Formula  Symmetry  Theory  Remark  Result  measured
Zn4Si2O7(OH)2·H2O  Imm2  r²SCAN+D4  -  lattice constant a 8.393 Å; cell parameter along the b axis 10.701 Å; c-axis lattice parameter 5.067 Å  a = 8.388, b = 10.718, c = 5.131 Å (diffraction, on the paper's own axes)
RuGa2  Fddd  GGA-PBEsol  -  lattice constant a 4.719 Å; cell parameter along the b axis 8.145 Å; c-axis lattice parameter 8.668 Å  a = 8.19, c = 8.712 Å (orthorhombic TiSi2 type, ceramic, powder XRD, on the paper's own axes)
hafnium indium carbide MAX phase  -  vdW-DF3-opt2  -  lattice constant a 3.306 Å; c-axis lattice parameter 14.744 Å  a = 3.309, c = 14.723 Å (powder)
α-VIr  Cmmm  optB86b-vdW  -  lattice constant a 5.787 Å; cell parameter along the b axis 6.713 Å; c-axis lattice parameter 2.797 Å  a = 5.791, b = 6.756, c = 2.796 Å (diffraction, on the paper's own axes)
β-ferrous sulphate  -  HSE06+D3  D3 may have made this false  lattice constant a 8.698 Å; cell parameter along the b axis 6.741 Å; c-axis lattice parameter 4.773 Å  a = 8.704, b = 6.801, c = 4.787 Å (293 K, diffraction, on the paper's own axes)
monoclinic ZrO2  P21/c  BLYP  -  lattice constant a 5.245 Å; cell parameter along the b axis 5.272 Å; c-axis lattice parameter 5.450 Å; crystallographic angle β 99.60 degrees  a = 5.148, b = 5.203, c = 5.316 Å (on the paper's own axes)
Ni2TiIn  Fm-3m  r²SCANh  -  lattice constant a 6.048 Å  a = 6.099 Å (Cu2MnAl type)
tetragonal dimanganese antimonide  -  revPBE  -  lattice constant a 3.974 Å; c-axis lattice parameter 6.539 Å  a = 4.08, c = 6.55 Å (C38)
monazite europium(III) phosphate  -  r²SCAN+D4  -  lattice constant a 6.348 Å; cell parameter along the b axis 6.886 Å; c-axis lattice parameter 8.035 Å; crystallographic angle β 126.47 degrees  b = 6.862 Å (diffraction, on the paper's own axes)
tetragonal lanthanum carbide  I4/mmm  BEEF-vdW  -  lattice constant a 3.970 Å; c-axis lattice parameter 6.594 Å  a = 3.932, c = 6.574 Å (tetragonal CaC2-type, powder XRD)
AlB2-type MgB2  P6/mmm  vdW-DF3-opt2  -  lattice constant a 3.068 Å; c-axis lattice parameter 3.499 Å  a = 3.086, c = 3.524 Å (hexagonal AlB2-type, ceramic, X-ray diffraction)
Ba2In2Se5  Pbca  LAK  -  lattice constant a 12.553 Å; cell parameter along the b axis 13.989 Å; c-axis lattice parameter 13.541 Å  a = 12.225, b = 13.657, c = 13.182 Å (diffraction, on the paper's own axes)
D022 vanadium trialuminide  I4/mmm  r²SCANh  -  lattice constant a 3.732 Å; c-axis lattice parameter 8.228 Å  a = 3.78, c = 8.321 Å (diffraction)
rutile manganese difluoride  -  PBE0  -  lattice constant a 4.899 Å; c-axis lattice parameter 3.310 Å  a = 4.88 Å (rutile, X-ray diffraction)
Sn4As3  R-3m  OFR2  -  lattice constant a 4.079 Å; c-axis lattice parameter 35.912 Å  a = 4.09, c = 36.06 Å (laitakarite type)
CsCl-type ScPt  -  SCAN  -  lattice constant a 3.262 Å  a = 3.27 Å (diffraction)
sillenite bismuth silicon oxide  -  PBE0  -  lattice constant a 10.162 Å  a = 10.104 Å (cubic, 296 K)
yttrium nickel borocarbide  I4/mmm  r²SCAN  -  lattice constant a 3.515 Å; c-axis lattice parameter 10.424 Å  a = 3.53, c = 10.57 Å (body-centered tetragonal, single crystal, x-ray diffraction)
chalcopyrite magnesium silicon diphosphide  -  RPBE  -  lattice constant a 5.789 Å; c-axis lattice parameter 10.341 Å  a = 5.72, c = 10.11 Å
CeNiC2  Amm2  revPBE  -  lattice constant a 3.859 Å; cell parameter along the b axis 4.561 Å; c-axis lattice parameter 6.053 Å  a = 3.874, b = 4.546, c = 6.159 Å (orthorhombic Amm2, 293 K, single crystal XRD, on the paper's own axes)
Heusler Co2MnGe  -  revPBE+D3  -  lattice constant a 5.658 Å  a = 5.743 Å (L21, 298 K)
palladium monohydride  Fm-3m  OFR2  -  lattice constant a 4.081 Å  a = 4.11 Å (β, NaCl type, extrapolated to stoichiometric PdH)
hexagonal tantalum disilicide  -  revPBE  -  lattice constant a 4.823 Å; c-axis lattice parameter 6.618 Å  a = 4.77, c = 6.55 Å
tetragonal caesium superoxide  -  rev-vdW-DF2  -  lattice constant a 4.353 Å; c-axis lattice parameter 7.251 Å  a = 4.477, c = 7.35 Å (293 K, diffraction)
tetragonal BaTiO3  P4mm  GGA-PBE  -  lattice constant a 3.985 Å; c-axis lattice parameter 4.202 Å  a = 3.995, c = 4.034 Å (tetragonal, phase stable 278-393 K)
NaB15  Imma  GGA-PBEsol  -  lattice constant a 5.814 Å; cell parameter along the b axis 10.264 Å; c-axis lattice parameter 8.365 Å  a = 5.847, b = 10.298, c = 8.415 Å (diffraction, on the paper's own axes)
full-Heusler Mn2VAl  -  revPBE  -  lattice constant a 5.849 Å  a = 5.875 Å (L21)
MgFe2O4  Imma  r²SCAN  -  lattice constant a 5.892 Å; cell parameter along the b axis 5.925 Å; c-axis lattice parameter 8.328 Å  -
orthorhombic sodium fluoborate  -  SCAN  -  lattice constant a 6.725 Å; cell parameter along the b axis 6.020 Å; c-axis lattice parameter 6.719 Å  a = 6.842, b = 6.272, c = 6.795 Å (293 K, synchrotron powder XRD, on the paper's own axes)
SrO2  I4/mmm  LDA  -  lattice constant a 3.475 Å; c-axis lattice parameter 6.463 Å  a = 5.03 Å (CaC2 type, larger face-centred tetragonal cell)
rock-salt calcium monotelluride  Fm-3m  r²SCAN  -  lattice constant a 6.381 Å  a = 6.35 Å (NaCl type, 298 K)
hexagonal Pd2Ge  -  optB88-vdW  -  lattice constant a 6.760 Å; c-axis lattice parameter 3.509 Å  a = 6.712, c = 3.408 Å (Fe2P type)